BaIrRh2In4 [R-3m]; DFT (PBEsol); volume per atom: 22.0 A^3/atom
LaAlGeO5 [C2/c]; OFR2; volume per atom: 11.9 A^3/atom
Na4SiCN4 [C2/m]; DFT (LDA); volume per atom: 13.4 A^3/atom
Ba2Nb2O7 [C2/m]; hybrid DFT (HSE06); volume per atom: 20.5 A^3/atom
Cs2CdNiF6 [Fm-3m]; DFT (r2SCAN) (remark: not the ground state); volume per atom: 16.1 A^3/atom
C14 Laves phase Mg2Cu3Si; DFT (PBEsol); volume per atom: 13.8 A^3/atom
Ca2LaGaN [Cmmm]; DFT (PBEsol); volume per atom: 23.0 A^3/atom
Y6C3Br4Cl2 [P-1]; PET-MAD-S 1.6+D3(BJ) (machine-learned potential); volume per atom: 23.2 A^3/atom
Ta2WGe3Si3 [C2]; DFT (r2SCAN); volume per atom: 14.9 A^3/atom
KRbCoF6 [F-43m]; CHGNet 0.3.0 (machine-learned potential); volume per atom: 17.0 A^3/atom
Ag7Cu2 [P-1]; MEAM (force field); volume per atom: 15.7 A^3/atom
Mn2Fe7Co [P1]; MACE-MPA-0 (machine-learned potential); volume per atom: 11.6 A^3/atom
Ag10Cu3Au [Pm]; PET-OMat-S (machine-learned potential); volume per atom: 16.6 A^3/atom
double perovskite Sr2YTaO6; hybrid DFT (HSE06); volume per atom: 14.0 A^3/atom [measured: volume 14.04 Å³/atom (293 K, diffraction)]
Zr2Ta3C5 [I4/mmm]; DFT (r2SCAN); volume per atom: 11.9 A^3/atom
Y2Ru4BCP2 [C2/m]; DFT (r2SCAN); volume per atom: 14.8 A^3/atom